Calculated properties

protactinium(V) oxybromide [C2/m] (applied [100]–[010] shear of +1.2%) was studied in DFT-HSE06, where its calculated minimum direct band gap equals 3.147 eV. Zn3CdSe4 [P3m1] was studied in r²SCAN+D3(BJ), where its calculated minimum direct band gap equals 1.480 eV. In experiments on Zn3CdSe4 (alloy, F-43m), the band gap is 2.46 eV (film, 15 K, photoluminescence). Within B3LYP, hafnium germanate [P-4m2] (lattice fixed to that of HfZrO4) is found to have a calculated minimum direct band gap of 1.691 eV. Pb3SnTe4 [R3m] was studied in optB88-vdW, where its calculated minimum direct band gap equals 0.441 eV. Zn2CdMgO4 [Amm2] was studied in PBE0@PBE, where its calculated minimum direct band gap equals 2.967 eV. Within PBEsol+D3(BJ), PbSnO2 [P4mm] is found to have a calculated minimum direct band gap of 1.307 eV. Ge2Si [C2/m] (under biaxial strain of +0.5% in the (010) plane) was studied in DFT-PBE, where its calculated minimum direct band gap equals 0.324 eV. Within DFT-r2SCAN, ScPb2BiO6 [Amm2] (on the lattice of ScPb2TaO6) (remark: doubtful) is found to have a calculated minimum direct band gap of 0.364 eV. TiZrCa2O6 [Fm-3m] was studied in DFT-PBE, where its calculated minimum direct band gap equals 2.527 eV. Within HSE06@PBE, a nanosheet of InBi2SbTe6 is found to have a calculated minimum direct band gap of 1.240 eV. Within rev-vdW-DF2, a nanosheet of GeBi2Se2Te2 is found to have a calculated minimum direct band gap of 0.426 eV. Within PBEsol0, AlYLa2O6 [P-6m2] is found to have a calculated minimum direct band gap of 5.882 eV. Mg2SrSb2 [P-3m1] was studied in DFT-PBE, where its calculated minimum direct band gap equals 1.506 eV. Within r²SCAN+D3(BJ), Bi2Hg3S2Cl8 [C2/m] (under biaxial strain of -3% in the (001) plane) is found to have a calculated minimum direct band gap of 3.602 eV. Measurements on unstrained Bi2Hg3S2Cl8 (C2/m) find a band gap of 3.26 eV (optical measurement). Within HSE06@PBE, Cs2ClBr [C2/m] (under biaxial strain of -0.8% in the (001) plane) is found to have a calculated minimum direct band gap of 5.552 eV. PdK2C2 [P-3m1] (lattice fixed to that of Rb2PdC2) was studied in revPBE, where its calculated minimum direct band gap equals 1.341 eV. Experiment gives unstrained PdK2C2 (P-3m1) a smallest direct gap of 2.55 eV (powder, diffuse reflectance). Within revTPSS, SnSiO4 [P2] is found to have a calculated minimum direct band gap of 2.635 eV. Within GFN1-xTB (tight binding), MoW2S4Se2 [P3m1] (+1% strain applied along the [0001] axis) is found to have a calculated minimum direct band gap of 1.309 eV. Within DFT-r2SCAN, HfSi2O6 [C222] (-1.6% biaxial strain in the (100) plane) is found to have a calculated minimum direct band gap of 5.700 eV. BiCuSeO [P4/nmm] (-2% biaxial strain in the (110) plane) was studied in DFT (LDA), where its calculated minimum direct band gap equals 0.353 eV. A nanosheet of GeSb2Se2Te2 (uniaxial strain ε_yy = -1%, y in-plane and ⊥ shortest lattice vector) was studied in DFT (LDA), where its calculated minimum direct band gap equals 0.633 eV. Within GW (G0W0 from PBE), GaAl2As3 [P3m1] is found to have a calculated minimum direct band gap of 1.450 eV. AlInN2 [P3m1] (+1.5% (0001) biaxial strain, out-of-plane dimension fixed) was studied in revPBE, where its calculated minimum direct band gap equals 0.898 eV. Experimentally, Al0.5In0.5N (alloy, wurtzite, P63mc) has an optical gap of 2.56 eV (film, sputtered on sapphire, degenerate n-type 10^20-10^21 cm-3, Burstein-Moss shifted). Within DFT-PBE, Ge4Si [I-4m2] is found to have a calculated minimum direct band gap of 0.242 eV. Experiment gives Si0.2Ge0.8 (hexagonal (lonsdaleite, 2H) random alloy, P63/mmc) a band gap of 0.57 eV (nanostructure, 4 K, photoluminescence).